DFT results

Compound	Symmetry	Case	experiment	Functional	Remark	Result
NaAuZnO2	I4mm, no. 107	at 7.5 GPa	-	SevenNet-l3i5 (machine-learned potential)	-	volume 13.8 Å³/atom
ordered Ga0.5Al0.5N	R3m, no. 160	-	-	PBEsol	-	shear modulus (Hill average) 83.12 GPa; Young's modulus (Hill average) 211.2 GPa; elastic constant C11 313.1 GPa; elastic constant C12 93.56 GPa; elastic constant C13 37.05 GPa
hcp Ru	P63/mmc	at 2 GPa	-	revTPSS	-	density of states within about 0.2 eV of the Fermi level 0.769 states/eV per atom; mean Fermi velocity 6.971 10⁵ m/s
LiAgCSe3	Cc	-	-	PBE+D3(BJ)	doubtful: it includes the strain energy of another functional's geometry	formation energy 0.00 eV/atom
RbV2O5	Pmmn, no. 59	-	-	HSE06	-	largest spin moment on one atom 0.640 μB
Zr3TiS4Se4	P3m1	-	-	r2SCAN0	doubtful: the step to a band edge, which was taken from another method's bands, may not hold here	calculated smallest direct gap 1.789 eV
NbWV2O8	Cmm2, no. 35	spins ferromagnetic	-	LDA	-	calculated band gap 0.00 eV
MgZn2O3	Cm, no. 8	+2.4% biaxial strain in the (100) plane	MgZn2O3 (alloy, P63mc): band gap 3.99 eV (film, optical transmission)	TPSS	-	calculated band gap 1.52 eV